DFT results

At the HSE06@PBE level, a 2D sheet of In2Ga4Se3S3 (Cm) (2 layers) (remark: doubtful) shows a valence band maximum below the vacuum level of 6.3 eV.
According to r2SCAN+D3(BJ), a 2D sheet of HfSSe (P2/m) (2 layers) has a valence band maximum below the vacuum level of 6.1 eV.
According to r²SCAN, the (100) surface of HfSnO4 (P21/m) (11.3 Å film) has a valence band maximum below the vacuum level of 7.2 eV.
At the HSE level, a 2D sheet of ordered WS1.5Se0.5 (P2/m) (1 layer) (remark: doubtful) shows a valence band maximum below the vacuum level of 5.7 eV.
At the GGA-PBEsol level, the (110) face of rock-salt stannous selenide (Fm-3m) (8.4 Å film) shows a valence band maximum below the vacuum level of 4.5 eV. Measurements on SnSe (orthorhombic (GeS-type, Pnma)) find an ionisation energy of 4.92 eV ((100) face, XPS secondary cut-off).
At the LDA level, the (0001) face of beta-trisilicon tetranitride (P63/m) (5.8 Å film) shows a valence band maximum below the vacuum level of 6.5 eV.
At the r2SCAN+rVV10 level, a 2D sheet of WSeTe (P63mc) (3 layers) (remark: doubtful) shows a valence band maximum below the vacuum level of 3.5 eV.
At the r2SCAN+rVV10 level, a 2D sheet of WSTe (Cm) (2 layers) (remark: doubtful) shows a valence band maximum below the vacuum level of 4.4 eV.
At the GGA-PBEsol level, the (10-10) face of GaNbC2 (P63mc) (8.9 Å film) shows a valence band maximum below the vacuum level of 3.1 eV.
According to GGA-PBEsol, the (110) face of CuInTe2 (copper indium ditelluride) (I-42d) (8.7 Å film) has a valence band maximum below the vacuum level of 4.5 eV.
According to GGA-PBE, the (100) surface of LaAlO3 (I4/mcm) (8.1 Å film) has a valence band maximum below the vacuum level of 6.1 eV.
At the PBE+D3(BJ) level, a sheet of HfZrTiS6 (R3) (1 layer) shows a valence band maximum below the vacuum level of 6.2 eV.